Computed values

## trigonal CsZnBiBr6 (P-31c)
HSE06 hybrid DFT results
calculated density: 4.046 g/cm^3
average nearest-neighbour interatomic distance: 2.785 Å
a: 7.173 Å
c lattice constant: 16.33 Å
mean distance between the zinc site and the 6 closest atoms: 2.647 Å

## tetragonal BeK2F4 (I-42m)
r2SCAN meta-GGA results
calculated density: 2.251 g/cm^3
average nearest-neighbour interatomic distance: 1.847 Å
a: 6.191 Å
c lattice constant: 6.283 Å
mean distance between the potassium site and the 4 closest atoms: 2.548 Å

## NpAl3 (Pm-3m), +4.5% uniaxial strain along [110]
GGA-PBEsol results
remark: not the ground state
calculated density: 6.904 g/cm^3
average nearest-neighbour interatomic distance: 2.976 Å
minimum distance from Al to its nearest neighbors: 2.976 Å
distance from Al to its farthest first-shell neighbor: 3.113 Å
average lateral strain: -1.040 %
experiment: unstrained NpAl3 (Pm-3m): density = 6.817 g/cm³ (X-ray density)

## PuSi2 (Cmmm)
GGA-PBEsol results
calculated density: 9.385 g/cm^3
average nearest-neighbour interatomic distance: 2.523 Å
a: 4.061 Å
b-axis lattice constant: 6.887 Å
c lattice constant: 3.800 Å
mean distance between the silicon site and the 11 closest atoms: 2.959 Å
experiment: PuSi2 (α, tetragonal, I41/amd): density = 9.12 g/cm³ (theoretical density)

## tetragonal K2TeI6 (I4/m)
HSE06 hybrid DFT results
calculated density: 4.043 g/cm^3
average nearest-neighbour interatomic distance: 3.112 Å
a: 8.089 Å
c lattice constant: 12.14 Å
mean first-shell distance at the I site: 2.933 Å

## trigonal Al2CuInO5 (P3m1)
r2SCAN+rVV10 results
calculated density: 5.514 g/cm^3
average nearest-neighbour interatomic distance: 2.004 Å
a: 2.989 Å
c lattice constant: 12.16 Å
mean distance between the aluminum site and the 3 closest atoms: 1.834 Å

## rhombohedral SrHfF6 (R-3)
GGA-PBEsol results
calculated density: 3.722 g/cm^3
average nearest-neighbour interatomic distance: 2.043 Å
a: 6.211 Å
c lattice constant: 15.23 Å
mean distance between the hafnium site and the 6 closest atoms: 1.992 Å

## tetragonal Ir2CuAl (P4/mmm)
GGA-PBEsol results
calculated density: 15.12 g/cm^3
average nearest-neighbour interatomic distance: 2.568 Å
a: 4.196 Å
c lattice constant: 2.962 Å
mean distance between the iridium site and the 8 closest atoms: 2.568 Å

## Rh, -1% (110) biaxial strain
r2SCAN meta-GGA results
calculated density: 12.63 g/cm^3
average nearest-neighbour interatomic distance: 2.660 Å
minimum distance from Rh to its nearest neighbors: 2.660 Å
distance from Rh to its farthest first-shell neighbor: 2.704 Å
out-of-plane strain normal to (110): 0.633 %
experiment: unstrained Rh (fcc, Fm-3m): density = 12.4 g/cm³ (293 K)

## hexagonal Zr6FeBi2 (P-62m)
r2SCAN meta-GGA results
calculated density: 8.533 g/cm^3
average nearest-neighbour interatomic distance: 2.853 Å
a: 7.923 Å
c lattice constant: 3.655 Å
mean distance between the iron site and the 6 closest atoms: 2.606 Å
experiment: a = 7.863, c = 3.717 Å (hexagonal Zr6CoAl2-type, 300 K, powder XRD)

## orthorhombic FeIrN4 (P21212)
r2SCAN meta-GGA results
calculated density: 10.08 g/cm^3
average nearest-neighbour interatomic distance: 1.564 Å
a: 3.932 Å
b-axis lattice constant: 4.773 Å
c lattice constant: 5.338 Å
mean distance between the iridium site and the 6 closest atoms: 2.052 Å

## Sn2CrTe2F2 (P-4m2)
GGA-PBEsol results
remark: not the ground state
calculated density: 6.210 g/cm^3
average nearest-neighbour interatomic distance: 2.562 Å
a: 3.999 Å
c lattice constant: 9.745 Å
mean distance between the chromium site and the 4 closest atoms: 2.657 Å

## tetragonal NbW (P4/mmm)
r2SCAN meta-GGA results
calculated density: 13.68 g/cm^3
average nearest-neighbour interatomic distance: 2.784 Å
a: 4.557 Å
c lattice constant: 6.473 Å

## monoclinic AgCd2InSe4 (Cm)
r2SCAN meta-GGA results
calculated density: 5.558 g/cm^3
average nearest-neighbour interatomic distance: 2.607 Å
a: 15.84 Å
b-axis lattice constant: 4.315 Å
c lattice constant: 7.492 Å
interaxial angle β in the conventional cell: 117.0 degrees

## orthorhombic Au3Ge (Imm2)
GGA-PBEsol results
calculated density: 15.63 g/cm^3
average nearest-neighbour interatomic distance: 2.560 Å
a: 3.246 Å
b-axis lattice constant: 9.452 Å
c lattice constant: 4.596 Å
minimum pair distance r_min around Au sites: 2.551 Å

## zinc-blende BP (F-43m)
r2SCAN meta-GGA results
calculated density: 2.982 g/cm^3
average nearest-neighbour interatomic distance: 1.962 Å
a: 4.532 Å
mean distance between the phosphorus site and the 4 closest atoms: 1.962 Å
experiment: density = 2.97 g/cm³ (cubic), a = 4.538 Å (sphalerite, 298 K, low-temperature form)